Compound & Symmetry & System & Functional & Remark & Result & observed \\
\hline
Y$_4$Hf$_3$Zr$_3$O$_{18}$ & Cm, no. 8 & at 2.5 GPa & DFT-LDA & - & calculated band-gap energy 2.82 eV & - \\
KSrGeO$_3$F & P-6m2, no. 187 & - & DFT-LDA & doubtful & m$_h$* (harmonic average over directions) 1.310 m0 & - \\
Ni5PbAs & P4/mmm & on the lattice of Ni5GeAs & r2SCAN meta-GGA & - & DOS within ~0.2 eV of E$_F$ 0.553 states/eV per atom & - \\
BaSnO$_2$ & Pmmn, no. 59 & - & HSE06 hybrid DFT & - & E$_{onset}$ (α = 10 μm⁻¹) 2.172 eV; optical reflectance for 589 nm light 22.42 %; 589 nm refractive index 2.782; extinction coefficient at 589 nm 0.201; 193 nm refractive index 2.131; extinction coefficient at 193 nm 0.932 & - \\
orthorhombic ZnLi2GeS4 & Aem2 & - & r2SCAN meta-GGA & doubtful: it includes the strain energy of another functional's geometry & ΔH$_f$ -1.05 eV per atom & - \\
CuBiSb & I4mm, no. 107 & - & sX-LDA & - & calculated band-gap energy 0.00 eV & - \\
B$_7$NP$_6$ & I-4m2, no. 119 & biaxial ε$_∥$ = -1.5%, (001) plane & mBJ & - & m$_h$* (harmonic average over directions) 0.353 m0 & - \\
TaMo & C2/m, no. 12 & - & GGA-PBEsol & - & volume 16.4 Å3/atom & - \\
ZnTl$_2$CdF$_6$ & P4/mmm, no. 123 & at 3 GPa & HSE06+BSE & - & RI at 589 nm (incl. excitons) 1.965 & - \\
strontium orthostannate (Sr$_2$SnO$_4$) & P4$_2$/ncm, no. 138 & - & GGA-PBEsol & - & calculated direct band gap 2.897 eV & Sr2SnO4 (Cmce): optical gap 4.6 eV (roughly, at an unstated temperature, by optical absorption) \\
C18H16S2 & P21/c & - & rVV10 & - & volume 9.7 Å3/atom & volume 10.58 Å³/atom (300 K, diffraction) \\
Fe$_3$Pt$_2$Pd$_5$ & P4/mmm, no. 123 & using the Fe$_3$Pt$_2$Ni$_5$ cell parameters & GGA-PBEsol & doubtful & DOS within ~0.2 eV of E$_F$ 0.883 states/eV per atom; magneto-crystalline anisotropy energy per atom (positive values indicate an easy axis) -0.139 meV atom⁻¹; K$_u$ -1.900 MJ/m³ & - \\